Simulation summary

orthorhombic Sc3SeS2 in Immm
functional: optB86b-vdW
DOS near E_F (about ±0.2 eV): 0.562 states/eV per atom

tetragonal distrontium stannate (Sr2SnO4) in P4_2/ncm, K replacing Sr, 1 out of 8
functional: RS-DDH
calculated largest energy gap near the Fermi level: 4.170 eV
net spin magnetisation per cell: 1 μ_B
maximum spin magnetic moment on a single atom: 0.261 μ_B
lab value: undoped Sr2SnO4 (Cmce): optical gap = 4.6 eV (roughly, at an unstated temperature, by optical absorption)

monoclinic Ag3MnF7 in Cm, (010) facet, film thickness 7.1 Å
functional: HSE03
calculated band-gap energy: 2.63 eV

tetragonal Nb2VAu2 in I4/mmm, Ti replacing vanadium, 1 out of 5
functional: DFT-PBEsol
substitution energy E_sub: -0.10 eV

Ruddlesden-Popper distrontium titanate, K replacing Sr, 1 out of 10
functional: hybrid DFT (HSE06)
calculated largest energy gap near the Fermi level: 3.105 eV
calculated HOMO-LUMO gap: 0.000 eV
net spin magnetisation per cell: 0.999 μ_B
maximum spin magnetic moment on a single atom: 0.172 μ_B
lab value: undoped Sr2TiO4 (I4/mmm): band gap = 3.52 eV (powder, 295 K, diffuse reflectance)

orthorhombic ordered Ge2.5Si4.5C in Pmm2
functional: DFT (r2SCAN)
cell length a: 3.720 Å
b-axis length: 14.93 Å
length of lattice vector c: 5.259 Å

tetragonal Ti4FeZn in P4/mmm
functional: MACE-MPA-0 (machine-learned potential)
modulus of rigidity (Hill average): 61.45 GPa
modulus of elasticity (Hill average): 160.1 GPa
second-order elastic constant C11: 230.8 GPa
second-order elastic constant C12: 75.19 GPa
second-order elastic constant C13: 109.9 GPa
second-order elastic constant C33: 171.5 GPa

monoclinic MgAu8Al2 in C2/m
functional: DFT-PBEsol
calculated band-gap energy: 0.00 eV